At the DFT code (r2SCAN) level, SnSe, doped with 10^20.3 cm⁻³ Li, grown at 700 °C with anion share 1 shows a log₁₀ of the hole density in cm⁻³ of 20.50, an acceptor level above the valence band maximum of 0.000865 eV, a log10 of the compensating charge density in cm⁻³ of 16.24, a log₁₀(solubility/cm⁻³) of 20.42 and a supersaturation Δμ of -0.0379 eV. At the r2SCAN meta-GGA level, Be2SiS4 (I-4) shows a ΔHf of -1.0 eV atom⁻¹. According to r2SCAN+rVV10, WSiAs (C2/m) has a magnetic moment per atom of 0.0 μ_B/atom. According to DFT (PBE), L12 Pt₃Cd has a mass density of 17.61 g cm⁻³, a signed distance to the hull of all other phases (positive above) of 11 meV atom⁻¹, a cohesive energy (E_coh) of 4.52 eV atom⁻¹ and a DOS at EF of 1.08 per eV per atom. At the r2SCAN+rVV10 level, the potassium niobium telluride KNbTe₂ (P6₃/mmc, no. 194) shows an average volume per atom of 28 Å^3/atom. According to r2SCAN meta-GGA, NaLiScO2F (P3m1) has a magnetic moment per atom of 0.0 μ_B/atom. According to our DFT code (r2SCAN), ZnSe–ZnTe mixed crystal with 11% ZnTe and Li impurities at a density of 10^17.3 cm⁻³ (growth conditions: 1000 °C, anion share 0.8) has a log₁₀ of the hole density in cm⁻³ of 17.82, an acceptor level above the valence band maximum of 0.0779 eV, a log₁₀(solubility/cm⁻³) of 20.55 and a supersaturation Δμ of -1.15 eV. At the DFT code (HSE06) level, hBN with C on B(-1,-1) B(0,0) B(1,1) N(-1,-1) N(-2,-2) N(0,0) and O on N(-1,0) and Be on B(1,0) at (+1.8, +1.8)% strain shows an E_ZPL of 2.689 eV, an electron–phonon coupling strength (Huang–Rhys factor S) of 1.31, a radiative decay time of 3.17 ns and an E_triplet − EGS of 2.41 eV. At the r2SCAN meta-GGA level, La2Ni3 (Cmce) shows a magnetic moment per atom of 0.0 μ_B/atom. According to r2SCAN meta-GGA, HfSnO4 (Cmmm) has an average volume per atom of 12 Å^3/atom. At the HSE (33% exact exchange) defect calculations level, GaP:Zn ([Zn] = 10^17 cm⁻³, growth temperature 900 °C, anion share 0) shows an acceptor level above the valence band maximum of 0.0474 eV. At the HSE06 hybrid DFT level, MgCdP₂O₇ (P2₁/c, no. 14) shows a magnetic moment per atom of 0.0 μ_B/atom. According to r2SCAN+rVV10, the lithium tantalum oxide Li₃TaO₄ (I4/mmm, no. 139) has an average volume per atom of 9 Å^3/atom. In experiments on Li3TaO4 (C2/c), the volume is 9.43 Å³/atom (293 K, diffraction). According to optB86b-vdW, Zn₂P₂S₆ (C2/m, no. 12) has a ΔHf of -0.4 eV atom⁻¹. At the r2SCAN+rVV10 level, the La-Bi compound La₄Bi (I4/m, no. 87) shows a mass density of 7.59 g cm⁻³, a signed distance to the hull of all other phases (positive above) of 131 meV atom⁻¹, a cohesive energy (E_coh) of 4.32 eV atom⁻¹ and a DOS at EF of 1.26 per eV per atom. According to PET-MAD (on structures that it relaxed, not DFT), a (10-10)-oriented surface of lutetium ruthenium boride LuRu₃B₂ (P6/mmm, no. 191) has an activation energy for dissociative chemisorption of N₂(g) (ML potential energies and geometries) of 0.00 eV and an activation energy for N₂* dissociation (ML potential energies and geometries) of 1.49 eV. At the r2SCAN meta-GGA level, rutile MgF₂ (P4₂/mnm, no. 136) shows a mass density of 3.18 g cm⁻³, a signed distance to the hull of all other phases (positive above) of -3803 meV atom⁻¹ and a cohesive energy (E_coh) of 4.99 eV atom⁻¹. In the lab, it shows a density of 3.18 g/cm³ (sellaite) and a cohesive energy of 363.7 kcal/mol (298 K). At the HSE06 hybrid DFT level, the tungsten oxide WO₃ (P6mm, no. 183) shows a computed smallest direct band-gap energy Eg,dir of 4.22 eV. Measurements on WO3 (P21/c) find a smallest direct gap of 3.5 eV (direct optical gap, photoelectrochemical). According to HSE06 hybrid DFT, the radium copper sulfide RaCu₂S₂ (C2/m, no. 12) has a computed Eg of 1.8 eV. At the r2SCAN meta-GGA level, the Ca-Tm-Pd-Pb compound CaTm₄Pd₂Pb (I4/mcm, no. 140) shows a mass density of 9.42 g cm⁻³, a signed distance to the hull of all other phases (positive above) of 81 meV atom⁻¹ and a DOS at EF of 0.99 per eV per atom. According to VASP (PBEsol with hybrid band edges), a crystal of Cu₂O grown under hydrogen at 10^0 bar, anion share 0.45 and a temperature of 990 °C, with lithium doping of 10^19.6 per cm³ (remark: hydrogen from H2 or its compound with the anion, whichever gives it the lower chemical potential) has an acceptor level above the valence band maximum of 0.145 eV, a log10 of the compensating charge density in cm⁻³ of 19.37, a log₁₀(solubility/cm⁻³) of 21.20 and a supersaturation Δμ of -0.402 eV. At the r2SCAN+rVV10 level, the lithium protactinium oxide LiPaO₃ (I4₁/amd, no. 141) shows a bulk modulus of elasticity of 159 GPa, a shear modulus of 70 GPa and a Young's modulus E of 183 GPa. According to r2SCAN+U, the lead vanadium oxide PbV₂O₇ (R-3, no. 148) has a mass density of 3.97 g cm⁻³ and a signed distance to the hull of all other phases (positive above) of 30 meV atom⁻¹. According to band alignment in G0W0 (on r2SCAN's bands), the (0 0 1) ZrNCl surface (P4/nmm, no. 129) has a G₀W₀ ionisation potential (IP) of 8.43 eV and an electron affinity χ at the G_0W_0 level of 5.35 eV. At the DFT code (PBEsol) level, Si: the Si(001) surface with 1 B, 4 P and 1 H added, structure 4c5c32 shows an energy relative to the starting structure of -3.51 eV. According to r2SCAN meta-GGA, VO(PO₄) (P4/nmm, no. 129) has an average volume per atom of 12 Å^3/atom. Experimentally, VO(PO4) (Pnma) has a volume of 11.87 Å³/atom (diffraction). At the DD-r2SCANH with spin-orbit coupling level, MgWO₄·H₂O (C2/c, no. 15) shows a DD-r²SCANH Eg(min. direct) − Eg(fundamental) of 0.00 eV. At the r2SCAN+rVV10 level, CuAcO2 (Pnma) shows an average volume per atom of 18 Å^3/atom. At the r2SCAN meta-GGA level, the Pd-Zr-Al compound Pd₂ZrAl (R-3m, no. 166) shows an average volume per atom of 17 Å^3/atom. According to optB86b-vdW, GaAlPSe (R-3m, no. 166) has an average volume per atom of 23 Å^3/atom. According to r2SCAN meta-GGA, the Na-Hf-Rh-Au compound NaHf₄Rh₃Au₂ (P4/mmm, no. 123) has a ΔHf of -0.7 eV atom⁻¹. According to our DFT code (PBE), the W Σ5(210) GB with both B and Be has a GB energy of -1.62 J m-2, a Rice–Wang embrittling potency of -0.462 eV per solute and a GB expansion of 0.837 Å.